Calculated properties

## perovskite LuCrO$_3$, at a pressure of 6 GPa
PBEsol results
remark: not the ground state; without LO-TO splitting
highest Γ-point phonon frequency: 675 1/cm

## B1 RbH
PBEsol results
remark: without LO-TO splitting
highest Γ-point phonon frequency: 439 1/cm

## BaB$_6$ [Pm$\bar{3}$m], (110) biaxial strain, ε = -1.2%
PET-OMAD-S+D3(BJ) (machine-learned potential) results
remark: without LO-TO splitting
highest Γ-point phonon frequency: 1155 1/cm

## Sr$_2$HfPbO$_6$ [P4/mmm]
PBEsol results
remark: without LO-TO splitting
highest Γ-point phonon frequency: 764 1/cm

## Na3LiS4 [P-6m2], -3% uniaxial strain along [0001]
PBEsol results
remark: without LO-TO splitting
highest Γ-point phonon frequency: 471 1/cm

## Au$_2$ZnO$_4$ [I4$_1$/amd]
PBEsol results
remark: without LO-TO splitting
highest Γ-point phonon frequency: 700 1/cm

## YGe2NbO8 [I-4]
SevenNet-l3i5 (machine-learned potential) results
remark: without LO-TO splitting
highest Γ-point phonon frequency: 743 1/cm

## CdZnO2 [P-4m2]
PBEsol results
remark: without LO-TO splitting
highest Γ-point phonon frequency: 495 1/cm

## V6PN2 [P-31m]
MACE-MPA-0 (machine-learned potential) results
remark: without LO-TO splitting
highest Γ-point phonon frequency: 513 1/cm

## insoluble anhydrite (CaSO$_4$), (010) biaxial strain, ε = -4.5%
PBEsol results
remark: without LO-TO splitting
highest Γ-point phonon frequency: 1140 1/cm
measured: unstrained CaSO4 (Cmcm): highest zone-centre phonon 1160 cm⁻¹ (Raman)

## ordered Sn$_{0.25}$Ge$_{0.25}$Si$_{0.5}$N [I$\bar{4}$]
PET-OMat-S (machine-learned potential) results
remark: without LO-TO splitting
highest Γ-point phonon frequency: 924 1/cm

## Fe$_9$PtPd$_2$ [P4/mmm]
MACE-MPA-0 (machine-learned potential) results
remark: without LO-TO splitting
highest Γ-point phonon frequency: 200 1/cm

## Sb$_2$Te$_3$ [R$\bar{3}$m], uniaxial strain ε = +1.5% along [11$\bar{2}$0]
LDA results
remark: without LO-TO splitting
highest Γ-point phonon frequency: 165 1/cm
measured: unstrained Sb2Te3 (R-3m): highest zone-centre phonon 166.4 cm⁻¹ (Raman)

## InGaSe2 [R3m], at 4 GPa
r²SCAN+D3(BJ) results
remark: without LO-TO splitting
highest Γ-point phonon frequency: 286 1/cm

## VNbCN [P3m1]
PET-OMAD-S (machine-learned potential) results
remark: without LO-TO splitting
highest Γ-point phonon frequency: 701 1/cm

## MoS2, sheet, +4.5% biaxial strain in its plane
LDA results
remark: without LO-TO splitting
highest Γ-point phonon frequency: 455 1/cm